Calculated properties

Compound & Symmetry & System & Functional & Remark & Result & measured \\
\hline
ScCu3In2O6 & C2/m & -1.5% uniaxial strain along [100] & PBE & - & unit cell dimension a 11.60 Å; lattice parameter b 3.335 Å; cell parameter along the c axis 9.736 Å; crystal density 5.596 g/cm3; average nearest-neighbor distance 1.924 Å; shortest Cu nearest-neighbour distance 1.834 Å & - \\
BaSi$_{2}$ (barium disilicide) & P6/mmm & at a pressure of 2 GPa & PBEsol & - & unit cell dimension a 4.056 Å; cell parameter along the c axis 4.929 Å; crystal density 4.576 g/cm3; average nearest-neighbor distance 2.694 Å; shortest Si nearest-neighbour distance 2.342 Å; longest Si–X distance (X = first-shell neighbor) 2.342 Å & BaSi2 (P6/mmm) at ambient pressure: a = 4.39, c = 4.83 Å (diffraction); BaSi2 (orthorhombic BaSi2 type, Pnma) at ambient pressure: density 3.54 g/cm³ \\
Si$_{3}$C$_{2}$ & R3m & under biaxial strain of -3% in the (0001) plane & rev-vdW-DF2 & - & unit cell dimension a 3.034 Å; cell parameter along the c axis 43.13 Å; crystal density 3.138 g/cm3; average nearest-neighbor distance 1.915 Å; shortest C nearest-neighbour distance 1.612 Å; longest C–X distance (X = first-shell neighbor) 1.897 Å & - \\
EuCdZnP$_{2}$ & P3m1 & under biaxial strain of +1.5% in the (11$\bar{2}$0) plane & PBEsol & - & unit cell dimension a 4.195 Å; cell parameter along the c axis 6.955 Å; crystal density 6.214 g/cm3; average nearest-neighbor distance 2.605 Å; shortest Zn nearest-neighbour distance 2.490 Å; longest Zn–X distance (X = first-shell neighbor) 2.774 Å & - \\
ordered InTe$_{0.5}$Se$_{0.5}$ & R3m & - & PBE+D3(BJ) & - & unit cell dimension a 4.184 Å; cell parameter along the c axis 25.41 Å; crystal density 5.640 g/cm3; average nearest-neighbor distance 2.756 Å; shortest Te nearest-neighbour distance 2.828 Å; longest Te–X distance (X = first-shell neighbor) 2.828 Å & - \\
Ti$_{4}$PtSi$_{3}$ & Pm & uniaxial strain ∥ [001]: -1.5% & PBE & - & unit cell dimension a 5.091 Å; lattice parameter b 3.727 Å; cell parameter along the c axis 6.586 Å; crystal density 6.256 g/cm3; average nearest-neighbor distance 2.516 Å; shortest Pt nearest-neighbour distance 2.443 Å & - \\
CuBiTe$_{2}$ & R3m & at a pressure of 4 GPa & PBE & doubtful & unit cell dimension a 3.946 Å; cell parameter along the c axis 23.12 Å & - \\
Sc$_{3}$InGaN$_{5}$ & Cm & - & PBEsol & - & unit cell dimension a 10.48 Å; lattice parameter b 3.160 Å; cell parameter along the c axis 7.689 Å; crystal density 5.798 g/cm3; average nearest-neighbor distance 2.187 Å; conventional unit cell angle β 118.8 degrees & - \\
Mn2CoNiSb2 & R3m & - & PBEsol & - & unit cell dimension a 4.073 Å; cell parameter along the c axis 20.03 Å; crystal density 8.154 g/cm3; average nearest-neighbor distance 2.486 Å; shortest Sb nearest-neighbour distance 2.481 Å; longest Sb–X distance (X = first-shell neighbor) 2.519 Å & - \\
BaPbHf$_{2}$O$_{6}$ & P4/mmm & - & PBEsol & - & unit cell dimension a 4.132 Å; cell parameter along the c axis 8.259 Å; crystal density 9.392 g/cm3; average nearest-neighbor distance 2.231 Å & - \\
MgSc$_{2}$Ga$_{2}$ & P4/mbm & under biaxial strain of +0.5% in the (001) plane & r²SCAN & - & unit cell dimension a 7.225 Å; cell parameter along the c axis 3.823 Å; crystal density 4.222 g/cm3; average nearest-neighbor distance 2.706 Å; shortest Ga nearest-neighbour distance 2.523 Å; longest Ga–X distance (X = first-shell neighbor) 2.904 Å & unstrained MgSc2Ga2 (P4/mbm): a = 7.158, c = 3.917 Å (293 K, diffraction) \\
2H-barium manganite & P6$_{3}$/mmc & - & PBE & - & unit cell dimension a 5.759 Å; cell parameter along the c axis 4.926 Å; crystal density 5.640 g/cm3; average nearest-neighbor distance 2.114 Å & a = 5.7, c = 4.816 Å (295 K, powder X-ray diffraction); BaMnO3 (β, hexagonal, P63/mmc): density 6.11 g/cm³ (X-ray density) \\
Ge$_{2}$Sn$_{3}$SiN$_{8}$ & Pm & under biaxial strain of +1.5% in the (100) plane & r²SCAN & - & unit cell dimension a 8.310 Å; lattice parameter b 3.264 Å; cell parameter along the c axis 8.562 Å; crystal density 5.313 g/cm3; average nearest-neighbor distance 1.869 Å; shortest N nearest-neighbour distance 1.730 Å & - \\
Mg$_{4}$As$_{2}$S & P$\bar{6}$m2 & P$\bar{6}$m2 chemical order, 100% hetero-pairs & PBEsol & - & unit cell dimension a 4.442 Å; cell parameter along the c axis 10.63 Å; crystal density 2.551 g/cm3; average nearest-neighbor distance 2.500 Å & - \\
MgSn$_{3}$Zn$_{2}$O$_{6}$ & P3m1 & - & rVV10 & - & unit cell dimension a 3.404 Å; cell parameter along the c axis 19.17 Å; crystal density 5.242 g/cm3; average nearest-neighbor distance 2.097 Å & - \\
AuIn$_{2}$ & R3m & uniaxial strain ∥ [0001]: -0.75% & PBE & - & unit cell dimension a 3.727 Å; cell parameter along the c axis 18.86 Å; crystal density 9.367 g/cm3; average nearest-neighbor distance 2.878 Å; shortest In nearest-neighbour distance 2.878 Å; longest In–X distance (X = first-shell neighbor) 2.879 Å & unstrained AuIn2 (Fm-3m): density 10.3 g/cm³ \\
ZrTaNbN$_{3}$ & C2/c & uniaxial strain ∥ [001]: -0.5% & PBE & - & unit cell dimension a 5.562 Å; lattice parameter b 9.399 Å; cell parameter along the c axis 5.427 Å; crystal density 10.03 g/cm3; average nearest-neighbor distance 2.194 Å; shortest Nb nearest-neighbour distance 2.219 Å & - \\
ScHS$_{2}$ & Cmc2$_{1}$ & under biaxial strain of +1.5% in the (010) plane & PBE+D3(BJ) & - & unit cell dimension a 3.775 Å; lattice parameter b 15.67 Å; cell parameter along the c axis 5.161 Å; crystal density 2.395 g/cm3; average nearest-neighbor distance 1.966 Å; shortest S nearest-neighbour distance 1.371 Å & - \\
BaSrHf2O6 & Pmm2 & +3.6% uniaxial strain along [001] & PBE & - & unit cell dimension a 4.153 Å; lattice parameter b 5.846 Å; cell parameter along the c axis 6.126 Å; crystal density 7.570 g/cm3; average nearest-neighbor distance 2.220 Å; shortest Ba nearest-neighbour distance 2.919 Å & - \\
Mg$_{2}$ZnO$_{3}$ & Immm & under biaxial strain of +1% in the (010) plane & PBE & - & unit cell dimension a 3.059 Å; lattice parameter b 4.239 Å; cell parameter along the c axis 9.164 Å; crystal density 4.527 g/cm3; average nearest-neighbor distance 2.120 Å; shortest O nearest-neighbour distance 2.120 Å & - \\
K$_{2}$AgAlCl$_{6}$ & Fm$\bar{3}$m & - & PBE & - & unit cell dimension a 10.14 Å; crystal density 2.710 g/cm3; average nearest-neighbor distance 2.635 Å & - \\
Co3Au3Sn2 & R3m & - & LDA & - & unit cell dimension a 4.094 Å; cell parameter along the c axis 26.86 Å; crystal density 12.84 g/cm3; average nearest-neighbor distance 2.547 Å & - \\
H$_{2}$YGaO$_{4}$ & Pm & under biaxial strain of -1% in the (001) plane & PBE & - & unit cell dimension a 4.637 Å; lattice parameter b 3.252 Å; cell parameter along the c axis 5.233 Å; crystal density 4.729 g/cm3; average nearest-neighbor distance 1.433 Å; shortest H nearest-neighbour distance 1.017 Å & - \\
K4Cl3Br & R-3m & +1% biaxial strain in the (0001) plane & PBEsol & - & unit cell dimension a 4.511 Å; cell parameter along the c axis 43.36 Å; crystal density 2.234 g/cm3; average nearest-neighbor distance 3.157 Å; shortest K nearest-neighbour distance 3.144 Å; longest K–X distance (X = first-shell neighbor) 3.248 Å & - \\
LaYH$_{6}$O$_{6}$ & P$\bar{6}$ & under biaxial strain of -1.2% in the (0001) plane & r²SCAN & - & unit cell dimension a 6.336 Å; cell parameter along the c axis 3.707 Å; crystal density 4.250 g/cm3; average nearest-neighbor distance 1.180 Å; shortest La nearest-neighbour distance 2.510 Å; longest La–X distance (X = first-shell neighbor) 2.554 Å & - \\
tetrataenite (NiFe) & - & - & PBE & - & unit cell dimension a 2.515 Å; cell parameter along the c axis 3.575 Å; crystal density 8.409 g/cm3; average nearest-neighbor distance 2.515 Å & a = 2.533, c = 3.582 Å (tetrataenite, tetraauricupride type, primitive tetragonal cell, Z=1); NiFe (tetrataenite, P4/mmm): density 8.28 g/cm³ \\
HfGeO$_{4}$ (hafnium germanate) & Cmmm & - & PBE & - & unit cell dimension a 6.564 Å; lattice parameter b 6.700 Å; cell parameter along the c axis 3.074 Å; crystal density 7.743 g/cm3; average nearest-neighbor distance 1.959 Å; shortest Ge nearest-neighbour distance 1.916 Å & - \\
orthorhombic germanium selenide & - & - & rev-vdW-DF2 & - & unit cell dimension a 11.00 Å; lattice parameter b 3.891 Å; cell parameter along the c axis 4.382 Å; crystal density 5.368 g/cm3; average nearest-neighbor distance 2.589 Å & a = 10.79, b = 3.82, c = 4.38 Å (diffraction, on the paper's own axes), density 5.6 g/cm³ (orthorhombic, 298 K) \\
ordered Ge$_{0.75}$Si$_{1.25}$C & Pm & at a pressure of 15 GPa & PBE & - & unit cell dimension a 4.658 Å; lattice parameter b 2.830 Å; cell parameter along the c axis 11.26 Å; crystal density 4.553 g/cm3; average nearest-neighbor distance 1.886 Å; shortest Si nearest-neighbour distance 1.817 Å & - \\
ordered CdS$_{0.5}$Se$_{0.5}$ & R3m & under biaxial strain of -3% in the (0001) plane & PBEsol & - & unit cell dimension a 4.086 Å; cell parameter along the c axis 21.25 Å; crystal density 5.447 g/cm3; average nearest-neighbor distance 2.531 Å; shortest Cd nearest-neighbour distance 2.506 Å; longest Cd–X distance (X = first-shell neighbor) 2.619 Å & - \\
CdHgZn$_{2}$S$_{4}$ & P3m1 & - & PBE & - & unit cell dimension a 4.015 Å; cell parameter along the c axis 13.33 Å; crystal density 5.105 g/cm3; average nearest-neighbor distance 2.434 Å; shortest Cd nearest-neighbour distance 2.525 Å; longest Cd–X distance (X = first-shell neighbor) 2.546 Å & - \\
PbSrTi2O6 & P4/mmm & at 5 GPa & r²SCAN & - & unit cell dimension a 5.507 Å; cell parameter along the c axis 3.896 Å; crystal density 6.839 g/cm3; average nearest-neighbor distance 2.107 Å; shortest Sr nearest-neighbour distance 2.739 Å; longest Sr–X distance (X = first-shell neighbor) 2.753 Å & - \\